Compound & Space group & Case & Method & Result & observed \\
\hline
Bi$_2$Se$_2$Te & Immm, no. 71 & - & HSE12 & theoretical min. direct gap 1.053 eV & Bi2Se2Te (alloy, R-3m): band gap 0.25 eV (ARPES at 10-80 K) \\
HfAg$_2$Rb$_2$S$_4$ & C222, no. 21 & - & HISS+SOC & theoretical min. direct gap 3.869 eV; m$_h$* (harmonic average over directions) 0.813 m_0 & - \\
RbIrS2 & R-3m & on the lattice of CsIrS2 & CAM-B3LYP & theoretical min. direct gap 5.363 eV & - \\
Al$_2$GaScN$_4$ & P3m1, no. 156 & +1% [0001] uniaxial strain & r²SCAN0 & theoretical min. direct gap 5.263 eV & - \\
NaCsH$_2$I$_4$ & I422, no. 97 & - & MS2 & theoretical min. direct gap 3.486 eV & - \\
wurtzite cadmium selenide & - & (11-20) biaxial strain, ε = -0.8% & HSE06 hybrid DFT & theoretical min. direct gap 1.565 eV & unstrained CdSe (hexagonal, P63mc): band gap 1.74 eV \\
AlB$_4$N$_5$ & Imm2, no. 44 & (001) biaxial strain, ε$_∥$ = +2%, ε$_⊥$ = 0 & GFN1-xTB (tight binding) & theoretical min. direct gap 2.776 eV & - \\
Al$_2$Na$_6$As$_3$P & Cm, no. 8 & - & HSE06 hybrid DFT & theoretical min. direct gap 1.893 eV & - \\
RbAsTe$_2$ & R3m, no. 160 & - & evGW@r²SCAN & theoretical min. direct gap 1.889 eV & - \\
GaNa$_3$P$_2$O$_8$ & C2/m, no. 12 & - & M08-SO & theoretical min. direct gap 9.561 eV & - \\
palladium selenate & C2/c, no. 15 & - & DFT (PBEsol) & theoretical min. direct gap 1.442 eV & - \\
BaTiN2 & P4/nmm & - & RS-DDH & theoretical min. direct gap 1.596 eV & - \\
LaCuS2 & P3m1 & at 2 GPa & r²SCANh & theoretical min. direct gap 2.819 eV & - \\
Ag$_2$CuC$_3$N$_3$S$_3$ & Cm, no. 8 & (001) biaxial strain, ε = +1.2% & HSE06 hybrid DFT & theoretical min. direct gap 3.518 eV; strain-induced change in total energy 0.799 meV/atom; mean biaxial stress (tension positive) 0.484 GPa & - \\
In$_4$GaAlN$_6$ & P3m1, no. 156 & - & MN15 & theoretical min. direct gap 2.814 eV & - \\
Zn$_4$Cd$_2$S$_3$Se$_3$ & P3m1, no. 156 & (10-10) biaxial strain, ε = +1% & DD-RSH-CAM & theoretical min. direct gap 2.103 eV & - \\